| Compound | Space group | Case | Theory | Remark | Result | experiment |
|---|---|---|---|---|---|---|
| Ga4 In2 P1 Sb5 | P3m1 | - | vdW-DF-cx | doubtful: it includes the strain energy of another functional's geometry | ΔH_f -0.04 eV/atom | - |
| C₄H₇I₂NS₂ | Cc | under 10 GPa | r2SCAN+D3(BJ) | without LO-TO splitting | highest Γ-point phonon frequency 3287 cm⁻¹ | - |
| Co2 Nb5 Ta1 W4 | I4mm | constrained to the TaNb₅W₄Mo₂ lattice | DFT-r2SCAN | - | average distance from each atom to its closest neighbor 2.780 Å; mean distance between the cobalt site and the 8 closest atoms 2.758 Å | - |
| La6 Mo1 O12 | R3̄ | - | DFT-HSE06 | - | calculated bandgap energy 3.92 eV | - |
| MgLi3 | Pm-3m | - | DFT-HSE06 | - | DOS near E_F (about ±0.2 eV) 0.372 states/eV per atom | - |
| Bi2 O1 Se1 Sr5 | P4/mmm | - | DFT-r2SCAN | - | ΔH_f -1.82 eV/atom | - |
| Co1 Fe6 | R3̄m | under 1.5 GPa | HSEsol | - | DOS near E_F (about ±0.2 eV) 0.435 states/eV per atom; degree of spin polarisation around E_F -57.12 %; maximum site-projected spin moment 2.994 μB | - |
| Li2 S1 Se2 Si1 | Cmc2₁ | - | DFT-r2SCAN | - | m_h* (harmonic average over directions) 0.895 m₀ | - |
| Au3 Ni5 | I4̄m2 | - | DFT-PBEsol | - | volumetric mass density 14.22 g cm⁻³; average distance from each atom to its closest neighbor 2.571 Å; cell parameter a 3.693 Å; c-axis lattice parameter 15.14 Å; mean distance between the gold site and the 12 closest atoms 2.653 Å | - |
| LaIrSi | P213 | at 1 GPa | DFT-PBEsol | - | V/N 21.3 Å3/atom | LaIrSi (P213) at ambient pressure: volume 21.47 Å³/atom (diffraction) |
| Ni2 Re1 Rh5 | I4/mmm | under 4 GPa | MACE-MPA-0 (machine-learned potential) | - | V/N 13.4 Å3/atom | - |
| La1 Ni1 O3 | Imma | - | EV93 | - | DOS near E_F (about ±0.2 eV) 0.318 states/eV per atom | - |
| As2 Cu4 Sc1 | P4₂/mnm | - | HSE12s | - | calculated bandgap energy 0.00 eV | - |
| Ag1 Al1 Ge1 S4 | P1 | - | DFT-PBEsol | doubtful: it relaxed to a cell whose proportions differ from the given one's by over 8% | V/N 21.8 Å3/atom | - |
| Bi1 Ge1 Rb1 | P6₃mc | - | PET-OMat-S (machine-learned potential) | - | V/N 37.8 Å3/atom | - |
| Al5 Co1 Pt1 Ta1 | Pmm2 | - | AM05 | - | DOS near E_F (about ±0.2 eV) 0.420 states/eV per atom | - |